- TaW2N3 in #38: MACE-MPA-0 (machine-learned potential) shear modulus (Hill average) 167.5 GPa, Young's modulus (Hill average) 448.5 GPa
- FeNi2 in #63: EAM (force field) shear modulus (Hill average) 129.4 GPa, Young's modulus (Hill average) 331.8 GPa, highest zone-centre vibration of the computed cell 448.2 cm⁻¹, energy relative to the I4/mmm order 19.83 meV/atom
- TiTaAg2 in #123: PET-OMat-S (machine-learned potential) shear modulus (Hill average) 42.02 GPa, Young's modulus (Hill average) 113.4 GPa, elastic constant C11 170.4 GPa, elastic constant C12 97.01 GPa, elastic constant C13 104.9 GPa, elastic constant C33 171.5 GPa
- In2BPSb2 in P3m1: PET-OMAD-S (machine-learned potential) shear modulus (Hill average) 25.15 GPa, Young's modulus (Hill average) 66.05 GPa, elastic constant C11 85.29 GPa, elastic constant C12 36.62 GPa, elastic constant C13 41.52 GPa, elastic constant C33 131.9 GPa
- IrPdNi2Si4 in #6: PET-OMat-S (machine-learned potential) shear modulus (Hill average) 73.54 GPa, Young's modulus (Hill average) 192.8 GPa
- Hf3ZrN2 in Cc: SevenNet-l3i5 (machine-learned potential) shear modulus (Hill average) 57.11 GPa, Young's modulus (Hill average) 154.6 GPa, highest zone-centre vibration of the computed cell 515.4 cm⁻¹, energy relative to the Amm2 order 1.241 meV/atom
- cubic potassium bismuthide: PET-OMat-S (machine-learned potential) shear modulus (Hill average) 5.79 GPa, Young's modulus (Hill average) 14.92 GPa, elastic constant C11 14.51 GPa, elastic constant C12 10.32 GPa, elastic constant C44 11.10 GPa, Poisson's ratio (Hill average) 0.288
- rock-salt NbC in Fm-3m: SevenNet-l3i5 (machine-learned potential) shear modulus (Hill average) 167.0 GPa, Young's modulus (Hill average) 421.9 GPa, elastic constant C11 652.4 GPa, elastic constant C12 119.2 GPa, elastic constant C44 120.9 GPa, Poisson's ratio (Hill average) 0.263; vs experiment: shear modulus = 200 GPa (cubic, 293 K), Young's modulus = 580 GPa, C11 = 620 GPa (rock salt, single crystal), C12 = 200 GPa (rock salt, single crystal), C44 = 150 GPa (rock salt, single crystal), Poisson's ratio = 0.22 (experiment of Brown et al. 1966)